{"formula": "SnSi3Ge4", "sg": "P1", "case": "Cm order with 42% unlike pairs", "xc": "DFT (PBE)", "atomic volume [Å^3/atom]": 23.7}
{"formula": "face-centered cubic tantalum metal", "xc": "DFT (PBE)", "atomic volume [Å^3/atom]": 18.8, "measured": "Ta (P-421m): volume = 18.41 Å³/atom (diffraction)"}
{"formula": "CdZnS2", "sg": "Cm", "case": "-0.5% uniaxial strain along [001]", "xc": "DFT (PBEsol)", "atomic volume [Å^3/atom]": 21.7}
{"formula": "cubic CsMnF3", "sg": "Pm-3m", "xc": "DFT (PBE)", "remark": "not the ground state", "polycrystalline Poisson's ratio ν (Hill average)": 0.301, "aggregate compressional wave velocity VP [km s⁻¹]": 4.449, "vt (polycrystal) [km s⁻¹]": 2.372, "Debye temperature from elastic constants [K]": 307.7}
{"formula": "WO3", "sg": "P4/nmm", "xc": "r2SCAN meta-GGA", "computed band gap [eV]": 0.91, "measured": "WO3 (phase not stated): band gap = 2.8 eV (indirect, approximate)"}
{"formula": "Sr2VCrO5", "sg": "Ima2", "xc": "r2SCAN meta-GGA", "magnetic moment [μB per atom]": 0.56}
{"formula": "Al3PAsSb", "sg": "P3m1", "xc": "mBJ", "CBM effective mass [m₀]": 0.38}
{"formula": "Mg3ZnS4", "sg": "Pm-3m", "case": "at 6 GPa", "xc": "DFT (PBE)", "atomic volume [Å^3/atom]": 16.6}